Computed values

We ran GGA-PBE on Zn substituting for Ga in monoclinic InGaO3 (space group C2/m) (12.5% Zn) (remark: doubtful: a missing or small moment may come from starting with too little spin, or none) and found that its total spin magnetic moment of the cell is 0.000 μ_B and its largest on-site spin moment is 0.000 μ_B.
When ordered AlAs$_{0.25}$P$_{0.5}$Sb$_{0.25}$ (space group Cm) is calculated with GGA-PBE, the computed E$_{g}$ is 0.9 eV.
We ran LDA on the (10-10) surface of alpha-MnTe (space group P63/mmc) (14.6 Å film) (remark: not the ground state; doubtful: it includes the strain energy of another functional's geometry) and found that its surface formation energy is 0.8 J m-2.
When ordered Ba$_{0.5}$Sr$_{1.5}$ScNbO$_{6}$ (space group P4mm) is calculated with LDA (remark: doubtful), the conduction-band effective mass is 0.41 m_e.
When a MgSr$_{2}$B$_{2}$O$_{6}$(100) slab (space group C2/m) (8.0 Å thick layer) is calculated with HSE06@PBE, the EA is 1.0 eV.
When In3Ga3Se4Te2 (space group Cm) is calculated with PBE+D3(BJ), the E$_{form}$ is -0.4 eV atom⁻¹.
When the (110) surface of B2 CoTi (space group Pm-3m) (8.4 Å film) is calculated with GGA-PBE, the largest on-site spin moment is 0.636 μ_B.
We ran HSE06@PBE on a wurtzite CdSe(10$\bar{1}$0) slab (3.7 Å thick layer) and found that its EA is 3.6 eV. In experiments on CdSe (hexagonal, P63mc), the electron affinity is 4.95 eV.
We ran GGA-PBE on a SnO$_{2}$(0001) slab (space group P3$_{2}$21) (8.5 Å thick layer) and found that its ionization potential is 7.5 eV. Measurements on SnO2 (P42/mnm) find an ionisation energy of 8.6 eV.
When a Cr$_{2}$WTiC$_{2}$(110) slab (space group P4mm) (4.3 Å thick layer) is calculated with GGA-PBEsol (remark: doubtful), the density of states N(E) averaged over approximately E$_{F}$ ± 0.2 eV is 0.718 states/eV per atom.
We ran GGA-PBE on a neutral O vacancy in delafossite CuScO2 (space group R-3m) (28-atom cell) and found that its largest displacement of a host atom is 0.357 Å.
We ran GGA-PBE on Co$_{3}$VN (space group Pm$\bar{3}$m) and found that its magnetization M is 0.9 μB/atom.
When the (100) surface of ZrTiSi2 (space group Pmn21) (7.5 Å film) is calculated with LDA (remark: doubtful: it includes the strain energy of another functional's geometry), the surface formation energy is 2.2 J m-2.
We ran MACE-MPA-0+D3(BJ) (machine-learned potential) on a PbNa$_{2}$O$_{2}$(010) slab (space group P2$_{1}$2$_{1}$2$_{1}$) (6.8 Å thick layer) and found that its surface formation energy is 1.1 J m-2.
When CdZnAs2S6 (space group C2) is calculated with rev-vdW-DF2, the conduction-band effective mass is 0.22 m_e.
When an ordered Cs$_{0.5}$K$_{0.5}$F(110) slab (space group P4/mmm) (11.7 Å thick layer) is calculated with HSE06@PBE, the computed E$_{g}$ is 6.3 eV.
When a Pd$_{2}$SrP$_{2}$(100) slab (space group I4/mmm) (4.2 Å thick layer) is calculated with GGA-PBEsol, the computed E$_{g}$ is 0.0 eV. In the lab, bulk Pd2SrP2 (I4/mmm) shows a band gap of 0 eV (a metal, no gap).
When a neutral vacant Se site (site 2 of 2) in Mg$_{2}$Cd$_{4}$S$_{3}$Se$_{3}$ (space group P$\bar{3}$m1) (relative to the pure elements, supercell of 36 atoms) is calculated with PET-OMat-S (machine-learned potential), the E$_{f}$ is 1.8 eV.
When a neutral vacant N site in ordered Al$_{0.25}$In$_{0.75}$N (space group P$\bar{4}$3m) (relative to the pure elements, supercell of 32 atoms) is calculated with SevenNet-0+D3(BJ) (machine-learned potential), the E$_{f}$ is 2.0 eV.
We ran GGA-PBEsol on Zn$_{2}$CdCaO$_{4}$ (space group Amm2) and found that its mass per unit volume is 4.874 g/cm3, its average nearest-neighbor distance is 2.028 Å, its a-axis length is 3.437 Å, its lattice parameter b is 7.930 Å, its c is 8.681 Å and its average distance from Cd to its 4 nearest neighbors is 2.202 Å.
We ran GGA-PBEsol on a neutral Sc vacancy in ScInGaN3 (space group Imm2) (under -2.4% of biaxial strain in the (001) plane ({001} on the underlying tetragonal axes), 30-atom cell, from the pure elements) and found that its E$_{f}$ is 9.5 eV.
We ran PET-OMat-S+D3(BJ) (machine-learned potential) on Cl substituting for Se in a sheet of In2SeS (1 in 9) and found that its energy of substitution is -0.6 eV.
We ran GGA-PBE on In$_{2}$Zn (space group I4/mcm) and found that its a-axis length is 7.064 Å, its c is 5.598 Å, its mass per unit volume is 7.015 g/cm3, its average nearest-neighbor distance is 2.941 Å and its shortest interatomic distance is 2.799 Å.
When Ru$_{2}$PbSrO$_{6}$ (space group I$\bar{4}$2m) is calculated with GGA-PBEsol, the magnetization M is 0.3 μB/atom.